Simulation summary

Formula; Symmetry; System; Functional; Remark; Result; observed
rocksalt niobium monocarbide; -; -; r2SCAN+rVV10; -; "elastic constant C44 173.4 GPa; Poisson's ratio (Hill average) 0.231; longitudinal speed of sound in a polycrystal 8.799 km/s; transverse speed of sound in a polycrystal 5.206 km/s; elastic Debye temperature 762.9 K"; C44 = 150 GPa (rock salt, single crystal), Poisson's ratio = 0.21 (fcc), Debye temperature = 637 K (NaCl type, 298 K, diffraction, X-ray Debye-Waller factors)
tetragonal Ba2 O6 Sn1 Zr1; #123; -; SevenNet-l3i5 (machine-learned potential); -; "elastic constant C44 83.93 GPa; Poisson's ratio (Hill average) 0.245; longitudinal speed of sound in a polycrystal 6.424 km/s; transverse speed of sound in a polycrystal 3.732 km/s; elastic Debye temperature 499.4 K"; -
TiSiO4; P-421m; -; SevenNet-0 (machine-learned potential); -; elastic constant C44 131.6 GPa; -
tetragonal Cl10 Cs6 Fe1 Zn1; #121; -; PET-OMat-S (machine-learned potential); -; "elastic constant C44 7.68 GPa; Poisson's ratio (Hill average) 0.281; longitudinal speed of sound in a polycrystal 2.395 km/s; transverse speed of sound in a polycrystal 1.321 km/s; elastic Debye temperature 131.8 K"; -
tetragonal Ca1 O6 Sr1 Zr2; #123; -; rigid-ion Morse (force field); -; "elastic constant C44 65.51 GPa; Poisson's ratio (Hill average) 0.272; longitudinal speed of sound in a polycrystal 8.148 km/s; transverse speed of sound in a polycrystal 4.558 km/s; elastic Debye temperature 623.8 K"; -
InB5P2Sb4; P3m1; -; MACE-MPA-0 (machine-learned potential); -; "elastic constant C44 35.52 GPa; Poisson's ratio (Hill average) 0.330; Vickers hardness (empirical estimate) 6.351 GPa; longitudinal speed of sound in a polycrystal 5.578 km/s; transverse speed of sound in a polycrystal 2.807 km/s; elastic Debye temperature 353.6 K"; -
tetragonal Bi1 Br6 Cs2 Li1; #123; -; PET-OMat-S (machine-learned potential); -; elastic constant C44 3.22 GPa; -
tetragonal Al7 Co2 Cu3 Ru2; #99; -; PET-OMat-S (machine-learned potential); -; elastic constant C44 96.77 GPa; -
hexagonal Ge1 Si3 Y5; #193; -; DFT-PBE; -; "elastic constant C44 44.63 GPa; Poisson's ratio (Hill average) 0.264; longitudinal speed of sound in a polycrystal 5.139 km/s; transverse speed of sound in a polycrystal 2.911 km/s; elastic Debye temperature 336.8 K"; -
Cu2ScAlO4; P-3m1; -; MACE-MPA-0 (machine-learned potential); -; "elastic constant C44 25.58 GPa; Poisson's ratio (Hill average) 0.337; longitudinal speed of sound in a polycrystal 6.587 km/s; transverse speed of sound in a polycrystal 3.263 km/s; elastic Debye temperature 479.6 K"; -
hexagonal tantalum nitride; #186; -; PET-MAD-S 1.6 (machine-learned potential); -; "elastic constant C44 73.12 GPa; Poisson's ratio (Hill average) 0.353; longitudinal speed of sound in a polycrystal 5.571 km/s; transverse speed of sound in a polycrystal 2.656 km/s; elastic Debye temperature 379.7 K"; -
hexagonal Al1 C3 Zr4; #194; -; MACE-MPA-0 (machine-learned potential); -; "elastic constant C44 125.4 GPa; Poisson's ratio (Hill average) 0.227; longitudinal speed of sound in a polycrystal 7.820 km/s; transverse speed of sound in a polycrystal 4.646 km/s; elastic Debye temperature 617.5 K"; -
trigonal C4 Si3 Ta1; #156; -; PET-MAD-S 1.6 (machine-learned potential); -; "elastic constant C44 96.46 GPa; Poisson's ratio (Hill average) 0.235; longitudinal speed of sound in a polycrystal 8.225 km/s; transverse speed of sound in a polycrystal 4.843 km/s; elastic Debye temperature 712.5 K"; -
cubic W1 Zn3; #221; -; DFT-PBEsol; -; "elastic constant C44 110.7 GPa; Poisson's ratio (Hill average) 0.279; longitudinal speed of sound in a polycrystal 5.002 km/s; transverse speed of sound in a polycrystal 2.768 km/s; elastic Debye temperature 382.6 K"; -
CuAu-type InGaP2; -; -; GFN1-xTB (tight binding); -; "elastic constant C44 42.34 GPa; Poisson's ratio (Hill average) 0.302; Vickers hardness (empirical estimate) 4.974 GPa; longitudinal speed of sound in a polycrystal 5.226 km/s; transverse speed of sound in a polycrystal 2.783 km/s; elastic Debye temperature 320.7 K"; -
Cr; Im-3m; -; DFT-PBE; doubtful; "elastic constant C44 97.78 GPa; Poisson's ratio (Hill average) 0.296; longitudinal speed of sound in a polycrystal 7.524 km/s; transverse speed of sound in a polycrystal 4.053 km/s; elastic Debye temperature 596.3 K"; C44 = 100.8 GPa (single crystal, 300 K), Poisson's ratio = 0.21 (293 K), longitudinal speed of sound = 6.608 km/s (polycrystal, 293 K), transverse speed of sound = 4.005 km/s (polycrystal, 293 K), Debye temperature = 610 K
fcc palladium; -; -; DFT-PBEsol; -; elastic constant C44 91.61 GPa; C44 = 71.73 GPa (fcc, single crystal, 300 K, adiabatic)
rhombohedral Si9 Sn5; #160; -; MACE-MPA-0 (machine-learned potential); -; "elastic constant C44 24.67 GPa; Poisson's ratio (Hill average) 0.330; Vickers hardness (empirical estimate) 4.182 GPa; longitudinal speed of sound in a polycrystal 5.255 km/s; transverse speed of sound in a polycrystal 2.649 km/s; elastic Debye temperature 300.7 K"; -
trigonal Ge1 S1 Se1; #156; -; SevenNet-l3i5+D3(BJ) (machine-learned potential); -; elastic constant C44 11.19 GPa; -
tetragonal barium tritelluride; #113; -; PET-OMat-S (machine-learned potential); -; "elastic constant C44 21.02 GPa; Poisson's ratio (Hill average) 0.275; longitudinal speed of sound in a polycrystal 2.913 km/s; transverse speed of sound in a polycrystal 1.623 km/s; elastic Debye temperature 163.3 K"; -
cubic tungsten triselenide; #221; -; DFT-r2SCAN; -; "elastic constant C44 18.93 GPa; Poisson's ratio (Hill average) 0.324; longitudinal speed of sound in a polycrystal 4.656 km/s; transverse speed of sound in a polycrystal 2.376 km/s; elastic Debye temperature 256.1 K"; -
cubic Fe1 Sb1 V1; #216; lattice parameters set to NbFeSb values; DFT-PBEsol; -; "elastic constant C44 31.09 GPa; largest spin moment on one atom 0.000 μB; Poisson's ratio (Hill average) 0.328"; -
rhombohedral Ge1 Ru4 Si3; #146; -; PET-OMat-S (machine-learned potential); -; elastic constant C44 74.90 GPa; -
rocksalt zirconium carbide; -; -; DFT-PBEsol; -; "elastic constant C44 156.4 GPa; Poisson's ratio (Hill average) 0.208; longitudinal speed of sound in a polycrystal 8.319 km/s; transverse speed of sound in a polycrystal 5.051 km/s; elastic Debye temperature 711.3 K"; C44 = 160 GPa (rock salt (B1)), Poisson's ratio = 0.196 (cubic, polycrystal, 293 K), longitudinal speed of sound = 8.24 km/s (298 K), Debye temperature = 699 K (experimental value quoted from Chang)
tetragonal Co2 Pt2 Zr1; #139; -; MACE-MPA-0 (machine-learned potential); -; "elastic constant C44 40.03 GPa; Poisson's ratio (Hill average) 0.400"; -
rhombohedral Cd1 Hg4 S5; #160; -; Stillinger-Weber (force field); -; elastic constant C44 24.37 GPa; -
rhombohedral In5 P1 Sb4; #160; -; PET-OMAD-S (machine-learned potential); -; "elastic constant C44 17.99 GPa; Poisson's ratio (Hill average) 0.300; Vickers hardness (empirical estimate) 3.073 GPa; longitudinal speed of sound in a polycrystal 3.580 km/s; transverse speed of sound in a polycrystal 1.914 km/s; elastic Debye temperature 199.1 K"; -
trigonal As1 In3 P1 Sb1; #156; -; DFT-PBE; doubtful; "elastic constant C44 21.04 GPa; Poisson's ratio (Hill average) 0.349; Vickers hardness (empirical estimate) 2.343 GPa; longitudinal speed of sound in a polycrystal 3.600 km/s; transverse speed of sound in a polycrystal 1.735 km/s; elastic Debye temperature 185.4 K"; -
trigonal Ge3 Si3 Sn2; #156; -; DFT (LDA); doubtful; "elastic constant C44 38.67 GPa; Poisson's ratio (Hill average) 0.256; Vickers hardness (empirical estimate) 6.197 GPa; longitudinal speed of sound in a polycrystal 5.115 km/s; transverse speed of sound in a polycrystal 2.930 km/s; elastic Debye temperature 338.7 K"; -
LaFePS; P4/nmm; -; MACE-MPA-0 (machine-learned potential); -; elastic constant C44 61.51 GPa; -
rhombohedral Ag2 Nb1 O6 Ta1; #146; -; SevenNet-l3i5 (machine-learned potential); -; "elastic constant C44 17.30 GPa; Poisson's ratio (Hill average) 0.418; longitudinal speed of sound in a polycrystal 4.536 km/s; transverse speed of sound in a polycrystal 1.698 km/s; elastic Debye temperature 246.1 K"; -
tetragonal Ca1 Nb1 O2 S1; #123; -; MACE-MPA-0 (machine-learned potential); -; "elastic constant C44 12.03 GPa; Poisson's ratio (Hill average) 0.360"; -